We ran r2SCAN on Zr8Co7Bi8 (Pm) and found that its calculated bandgap is 0.0 eV.
When Ca2U2O7 (Fd-3m) is calculated with HSE06, the calculated bandgap is 3.0 eV.
We ran HSE06 on V2O5 (vanadium pentoxide) (C2) and found that its calculated bandgap is 2.8 eV. In experiments on V2O5 (Pmmn), the band gap is 2.1 eV.
We ran r2SCAN on Zr5N6 (Cmcm) and found that its calculated bandgap is 0.0 eV.
When Tl4Sr8PdNb10WO40 (P4/m) is calculated with r²SCANh, the calculated bandgap is 2.0 eV.
When C (carbon) (Immm) is calculated with HSE06+D3, the calculated bandgap is 1.4 eV. Measurements on C (phase not stated) find a band gap of 5.47 eV (300 K).
We ran HSE06 on CsXe34I (P-6m2) and found that its calculated bandgap is 2.6 eV.
We ran r2SCAN on CsLi2TaSi4O12 (C2) and found that its calculated bandgap is 5.3 eV.
When CaNbF6 (R-3m) is calculated with HSE06, the calculated bandgap is 2.2 eV.
When In23CmAs8Se24 (Cm) is calculated with HSE06, the calculated bandgap is 0.9 eV.
We ran HSE06 on GaSnSbO6 (P42nm) and found that its calculated bandgap is 3.1 eV.
When AlTiAsO6 (P312) is calculated with HSE06, the calculated bandgap is 3.4 eV.
We ran r2SCAN on Sc2Ta3C5 (C2/m) and found that its calculated bandgap is 0.0 eV.
When Sr4As2O (I4/mmm) is calculated with r2SCAN, the calculated bandgap is 1.6 eV.
When LiCa2IO6 (R-3) is calculated with HSE06, the calculated bandgap is 5.0 eV.
When KLa4In2N3 (R-3m) is calculated with PBEsol, the calculated bandgap is 0.0 eV.
We ran r2SCAN on VW2ReO12 (P-1) and found that its calculated bandgap is 2.0 eV.
When MoZn4In7Sn4Sb15Br (P1) is calculated with r²SCANh, the calculated bandgap is 0.4 eV.
We ran G0W0 with spin-orbit coupling on CaGa2O4 (calcium gallate) (Pna2_1) and found that its calculated bandgap is 5.7 eV.
We ran HSE06 on SrCu2TiO4 (P-1) and found that its calculated bandgap is 2.8 eV.
When Mn4SiSb2 (I4/mcm) is calculated with r2SCAN, the calculated bandgap is 0.0 eV.
We ran HSE06 on SrPbO3 (strontium plumbate) (R-3) and found that its calculated bandgap is 2.8 eV. Measurements on SrPbO3 (Pnma) find a band gap of 1.76 eV (optical).
We ran HSE06 on Ba2BiAlO6 (P6_3mc) and found that its calculated bandgap is 1.9 eV.
We ran an optimally tuned hybrid with spin-orbit coupling on MgZn3O4 (Pmn21) and found that its calculated bandgap is 4.2 eV. When MgZn3O4 (alloy, P63mc) is measured, the band gap is 3.83 eV (film, optical absorption).
When Si6O5(PO4)5 (P1) is calculated with HSE06, the calculated bandgap is 0.9 eV.
When Ba15Lu15ScIr4O45 (P1) is calculated with HSE06, the calculated bandgap is 3.1 eV.
We ran r2SCAN on BaScON (P4/nmm) and found that its calculated bandgap is 1.1 eV.
When Mg4TiGe3O12 (R-3) is calculated with HSE06, the calculated bandgap is 5.5 eV.
We ran an optimally tuned hybrid on MgBeSi2N4 (Pc) and found that its calculated bandgap is 7.2 eV.
We ran HSE06 on Ga9Al7O24 (Pm) and found that its calculated bandgap is 5.0 eV.
We ran HSEsol on MgAg7BeIn23As16Se16 (P1) and found that its calculated bandgap is 0.6 eV.
We ran r2SCAN on CoSi4 (I4/mmm) and found that its calculated bandgap is 0.0 eV.